Calculated properties

## Al₄P₂AsSb (Amm2), (001) biaxial strain, ε = -0.75%
LDA results
computed E_g: 0.37 eV

## Ru₄NiRh₃P₄ (P4̄3m)
r2SCAN+rVV10 results
remark: doubtful
average DOS within approximately ±0.4 eV of the Fermi level: 0.693 states/eV per atom

## Li2TlSbBr6 (R-3)
HSE06 results
enthalpy of formation: -1.17 eV per atom

## MgScNS (P4/mmm)
r²SCAN results
remark: without LO-TO splitting
ω_max(Γ): 465 cm-1

## SrO (P6₃/mmc), initially P63/mmc
AFQMC results
atomization energy per atom: 5.104 eV per atom
expt.: SrO (Fm-3m): cohesive energy = 5.193 eV per atom (atomization energy of the solid, per formula unit)

## LaAgMo₂O₈ (I4̄), (001) biaxial strain, ε = +1.5%
r²SCAN results
strain energy: 2.614 meV/atom
direction-averaged in-plane stress σ_ip (positive for tension): 1.946 GPa

## Pt₈Cu (I4/mmm)
PET-OMat-S (machine-learned potential) results
V/N: 15.2 Å³ per atom

## Sn₃SSe₅ (R3), [11̄00]–[112̄0] shear strain: +1.2%
HSE06+D3(BJ) results
computed direct band gap: 1.571 eV
expt.: unstrained Sn3SSe5 (alloy, P-3m1): optical gap = 1.41 eV (300 K, piezoreflectance)

## LaIrCo₂ (C2/m)
GGA-PBEsol results
remark: doubtful: it relaxed to a cell whose proportions differ from the given one's by over 8%
average DOS within approximately ±0.2 eV of the Fermi level: 1.009 states/eV per atom
average electron speed at the Fermi level: 2.290 10⁵ m/s
spin polarization near the Fermi level: -67.27 %
Hill-averaged shear modulus G_H: 49.52 GPa
Young's modulus (Voigt–Reuss–Hill average): 131.7 GPa
elastic constant C11: 311.9 GPa

## Mg₃Pd₆Ag₂Au (C2/m)
EAM (force field) results
remark: doubtful: it relaxed to a cell whose proportions differ from the given one's by over 8%
Hill-averaged shear modulus G_H: 29.95 GPa
Young's modulus (Voigt–Reuss–Hill average): 82.60 GPa
frequency of the highest optical mode at Γ in the computed cell: 336.2 cm-1
Poisson's ratio (Voigt–Reuss–Hill average): 0.379
longitudinal acoustic velocity (polycrystalline average): 4.055 km s⁻¹
shear sound speed (polycrystalline): 1.790 km s⁻¹

## β″-MgAl₃, constrained to the MgGa₃ lattice
SCAN results
remark: doubtful
average electron speed at the Fermi level: 13.29 10⁵ m/s

## W₃Te₄ (P6₃/m), under uniaxial strain of +3% in the [11̄00] direction
PET-OMat-S (machine-learned potential) results
strain energy: 6.571 meV/atom
axial stress under uniaxial loading (tensile positive): 2.630 GPa

## AuPS₂ (Pm)
r2SCAN+D3(BJ) results
lowest zone-center optical phonon frequency (negative if imaginary): 103.8 cm-1

## PtTiNb2S8 (P3m1), -1.2% biaxial strain in the (0001) plane
rVV10 results
average DOS within approximately ±0.4 eV of the Fermi level: 0.387 states/eV per atom
strain energy: 3.052 meV/atom
direction-averaged in-plane stress σ_ip (positive for tension): -2.147 GPa

## LaAl₄AgS₈ (R3m)
HSE06 results
CBM effective mass: 0.35 m_0

## MgSb2O6 (P-31m)
MS-PBEl results
CBM effective mass: 0.31 m_0

## Ca₂HgF₆ (Immm), (001) biaxial strain, ε = -1.2%
AM05 results
computed E_g: 3.04 eV

## MgCdPt2In2 (P-4m2)
HSE06 results
remark: without LO-TO splitting
ω_max(Γ): 240 cm-1

## Sn4SSe3 (R-3m), -2.4% uniaxial strain along [1-100]
HSE06 results
strain energy: 3.013 meV/atom
axial stress under uniaxial loading (tensile positive): -1.502 GPa

## Ag₂InGaSe₄ (I4̄)
vdW-DF3-opt2 results
enthalpy of formation: -0.38 eV per atom

## Na₂ThAs₂ (P3̄m1), (112̄0) biaxial strain, ε = +1.2%
GGA-PBEsol results
strain energy: 1.958 meV/atom
direction-averaged in-plane stress σ_ip (positive for tension): 0.991 GPa

## InGeAlTe3 (P3m1)
SevenNet-0 (machine-learned potential) results
Hill-averaged shear modulus G_H: 16.71 GPa
Young's modulus (Voigt–Reuss–Hill average): 42.63 GPa
elastic constant C11: 64.27 GPa
elastic constant C12: 20.31 GPa
elastic constant C13: 22.33 GPa
elastic constant C33: 36.37 GPa

## Pt₃Zn (P6̄m2)
PET-OMat-S (machine-learned potential) results
enthalpy of formation: -0.26 eV per atom

## In3Al3P5N (P3m1)
r²SCAN results
V/N: 21.2 Å³ per atom

## MgCdSe₂ (P4̄m2), (100) biaxial strain, ε = -0.75%
GGA-PBEsol results
low-frequency dielectric constant: 8.8

## CsVOBr₂Cl₂ (C2)
r2SCAN+D3(BJ)-ATM results
remark: doubtful: it includes the strain energy of another functional's geometry
enthalpy of formation: -1.79 eV per atom

## CoCu8 (I4/mmm)
GGA-PBEsol results
lowest zone-center optical phonon frequency (negative if imaginary): 153.7 cm-1

## SrBe₂P₂ (P3̄m1)
PET-OMAD-S+D3(BJ) (machine-learned potential) results
compression modulus: 85 GPa

## La₂TeH₄ (R3̄m)
MACE-MPA-0 (machine-learned potential) results
elastic constant C44: 25.76 GPa
Poisson's ratio (Voigt–Reuss–Hill average): 0.231
longitudinal acoustic velocity (polycrystalline average): 4.401 km s⁻¹
shear sound speed (polycrystalline): 2.603 km s⁻¹
Debye temperature derived from elastic moduli: 335.1 K

## K₂HgSiSe₄ (I4̄2m), under uniaxial strain of +2.4% in the [001] direction
GGA-PBEsol results
lowest zone-center optical phonon frequency (negative if imaginary): 38.27 cm-1
relative permittivity ε_r (electronic contribution, averaged over directions): 5.993
isotropically averaged refractive index n(λ → ∞): 2.448
optical anisotropy Δn (n_e − n_o): 0.515

## ScHf₃Zr₂ (P6̄2m)
GGA-PBEsol results
V/N: 22.0 Å³ per atom

## MgCrO4 (I41/amd)
mBEEF results
computed direct band gap: 2.127 eV